Calculations on CoZnO2 in P3m1 with rigid-ion Morse (force field) yield a cell volume per atom of 11.8 Å3/atom.

With MACE-MPA-0+D3(BJ) (machine-learned potential), we obtain for CdSb in Pbca a cell volume per atom of 28.8 Å3/atom. As measured, CdSb (Pbca) has a volume of 28.46 Å³/atom (diffraction).

With CHGNet 0.3.0 (machine-learned potential), we obtain for In3AlP2As2 in Cm (+3% biaxial strain in the (100) plane) a cell volume per atom of 26.6 Å3/atom.

Calculations on SnMoSe4 in P-6m2 (pressure: 6 GPa) with vdW-DF yield a cell volume per atom of 22.9 Å3/atom.